compound, space group, system, observed, theory, remark, top zone-centre optical mode [1/cm]
4H-ZnS, P63mc, +1% uniaxial strain along [0001], "unstrained ZnS (F-43m): highest zone-centre phonon = 277.5 cm⁻¹ (16 K, Raman scattering)", DFT (PBEsol), without LO-TO splitting, 335
LiYNiSn, F-43m, -, -, PET-OMat-S (machine-learned potential), without LO-TO splitting, 360
ZnCuSn2O6, R3, -, -, MACE-MPA-0 (machine-learned potential), without LO-TO splitting, 627
YAg5, C2/m, -, -, SevenNet-0 (machine-learned potential), without LO-TO splitting, 158
WTi8, I4/mmm, -, -, DFT (PBEsol), without LO-TO splitting, 247
Ti2Ir3Ru3, P-3m1, -, -, DFT (PBEsol), without LO-TO splitting, 272
LaInTeSe, Pm, -, -, PET-MAD-S 1.6 (machine-learned potential), without LO-TO splitting, 177
Y2CrRu2, Immm, -, -, DFT (PBEsol), without LO-TO splitting, 209
BeMg4Te5, I-4, -, -, DFT (r2SCAN), without LO-TO splitting, 401
La5Ag4Zn, P4/mmm, -, -, PET-OMAD-S (machine-learned potential), doubtful: it relaxed to a cell whose proportions differ from the given one's by over 8%; without LO-TO splitting, 121
germanium, Ia-3, -, "Ge (diamond cubic, Fd-3m): highest zone-centre phonon = 300.5 cm⁻¹ (300 K, micro-Raman spectroscopy)", DFT (PBEsol), without LO-TO splitting, 254
Co3Cu, Pmmn, -, -, SevenNet-l3i5 (machine-learned potential), without LO-TO splitting, 257